- intermetallic Ni2Cu3Al2 (space group #160): EAM (force field) (remark: doubtful: it relaxed to a cell whose proportions differ from the given one's by over 8%; without LO-TO splitting) ω_max(Γ) 280 1/cm
- Hg5Se4Te (space group #119), uniaxial ε_[001] = +2%, ε⊥ = 0: DFT (PBEsol) (remark: without LO-TO splitting) ω_max(Γ) 158 1/cm
- Ti2CSe2 (space group #139), cell parameters taken from Ti2CS2: rVV10 (remark: without LO-TO splitting) ω_max(Γ) 556 1/cm
- zirconium nitride (Zr3N) (space group #167), -0.75% (0001) biaxial strain: PET-OMAD-S (machine-learned potential) (remark: without LO-TO splitting) ω_max(Γ) 526 1/cm
- Pb3CdSeTe3 (space group #47), uniaxial ε_[010] = -3.6%, ε⊥ = 0: DFT (PBEsol) (remark: without LO-TO splitting) ω_max(Γ) 125 1/cm
- copper iron hydride (Cu2FeH6) (space group #225): DFT (PBEsol) (remark: without LO-TO splitting) ω_max(Γ) 1921 1/cm
- cadmium mercury zinc sulfide (CdHgZnS3) (space group #156): DFT (PBE) (remark: doubtful: the pseudopotential, basis or grid may have caused an error; without LO-TO splitting) ω_max(Γ) 308 1/cm
- potassium lanthanum zirconium oxide (KLaZrO4) (space group #129): MACE-MPA-0 (machine-learned potential) (remark: without LO-TO splitting) ω_max(Γ) 778 1/cm
- GeSi3 (space group Fmm2), -0.5% uniaxial strain along [001]: SevenNet-l3i5 (machine-learned potential) (remark: without LO-TO splitting) ω_max(Γ) 431 1/cm [measured: Si0.75Ge0.25 (diamond-type random alloy, Fd-3m): highest zone-centre phonon 502 cm⁻¹ (film, 300 K, Raman scattering)]
- wurtzite zinc sulfide (space group #186), [11-20], [1-100] shear strain component = +3.6%: DFT (PBE) (remark: without LO-TO splitting) ω_max(Γ) 322 1/cm [measured: unstrained ZnS (F-43m): highest zone-centre phonon 276.9 cm⁻¹ (inelastic neutron scattering at room temperature)]
- thallium tin fluoride (TlSnF3) (space group #221): DFT (PBE) (remark: without LO-TO splitting) ω_max(Γ) 103 1/cm
- D022 MoAl3: EAM (force field) (remark: doubtful: it relaxed to a cell whose proportions differ from the given one's by over 8%; without LO-TO splitting) ω_max(Γ) 268 1/cm